Computed values

- spinel CdIn2O4 (space group Fd-3m), -2.4% biaxial strain in the (111) plane: SOGGA11 volume per atom 14.3 Å³ per atom; vs experimental value: unstrained CdIn2O4 (Fd-3m): volume = 13.75 Å³/atom (diffraction)
- K2ThSb2 (space group P-3m1): HSE06 volume per atom 38.2 Å³ per atom
- hexagonal BaMgOPo (space group P63mc), +1% biaxial strain in the (0001) plane: PET-MAD-S 1.6 (machine-learned potential) volume per atom 28.5 Å³ per atom
- monoclinic Be2Zn2SeS3 (space group Cm): PBEsol volume per atom 17.2 Å³ per atom
- wurtzite MgSe (space group P63mc), +1.2% biaxial strain in the (10-10) plane: r2SCAN volume per atom 26.5 Å³ per atom
- monoclinic SrCa3Sn2O8 (space group Pm): LDA volume per atom 13.1 Å³ per atom
- tetragonal Cd4SnSb (space group P4/mmm): vdW-DF2 volume per atom 33.0 Å³ per atom
- B8 BaO, +1% biaxial strain in the (10-10) plane: AM05 volume per atom 20.5 Å³ per atom
- In2Ga2As3Sb (space group P3m1), at 1 GPa: optB88-vdW volume per atom 28.2 Å³ per atom
- stannite Cu2MnSnS4: PET-OMat-S (machine-learned potential) volume per atom 20.6 Å³ per atom
- trigonal SrCa2N2 (space group P-3m1): SevenNet-0 (machine-learned potential) volume per atom 19.0 Å³ per atom
- GeSi2N4 (space group Fd-3m): PBEsol+D3(BJ) volume per atom 8.7 Å³ per atom